Within DFT-PBEsol, the beta-cristobalite O2Si (110) surface (space group I-42d, no. 122) (8.8 Å film) is found to have a calculated smallest direct gap of 3.740 eV. In the lab, bulk O2Si (P42/mnm) shows an optical gap of 8.75 eV (single crystal, 290 K, optical absorption threshold).
2H β-GaSe was studied in PBE0@PBE, where its calculated smallest direct gap equals 2.314 eV. As measured, GaSe (P63/mmc) has a smallest direct gap of 1.97 eV (powder, diffuse reflectance).